DFT results

Within HSE06+D3, C7H4Cl2O (P21) (+1.5% biaxial strain in the (001) plane) is found to have a theoretical energy gap of 3.84 eV.

ordered ZnSe0.8Te0.2 (R3m) was studied in Stillinger-Weber (force field) (remark: without LO-TO splitting), where its maximum zone-center phonon frequency (no LO-TO splitting) equals 329 1/cm.

SrLaVO4 (Cmcm) was studied in r²SCAN, where its volume per atom equals 13.4 Å³/atom.

When Si0.5Ge0.5 (diamond-type random alloy, Fd-3m) is measured, the highest zone-centre phonon is 490 cm⁻¹ (film, 300 K, Raman scattering). Within Tersoff (force field), ordered Si0.5Ge0.5 (P-6m2) (+0.75% biaxial strain in the (10-10) plane) (remark: without LO-TO splitting) is found to have a maximum zone-center phonon frequency (no LO-TO splitting) of 493 1/cm.

Within r²SCAN+SOC, Rh2CoAl3 (P4/mmm) is found to have a DOS within ~0.2 eV of E_F of 0.231 states/eV per atom, a largest local spin magnetic moment μ_spin of 0.667 Bohr magnetons and a largest absolute orbital contribution to an atom's magnetic moment of 0.019 Bohr magnetons.

Measurements on unstrained NpSi (Pnma) find a volume of 21.18 Å³/atom (diffraction). Within GGA-PBEsol, NpSi (P21/m) (+1.5% biaxial strain in the (100) plane) (remark: doubtful: this method may have relaxed the cell to another structure than the given one) is found to have a volume per atom of 18.9 Å³/atom.

Within GGA-PBEsol, Hf2Co3Zn (P-3m1) is found to have a magnetic moment of 0.14 μ_B/atom.

Within r²SCAN, YbYO4 (Cm) (remark: doubtful) is found to have an orientationally averaged effective hole mass (harmonic average) of 2.030 mₑ.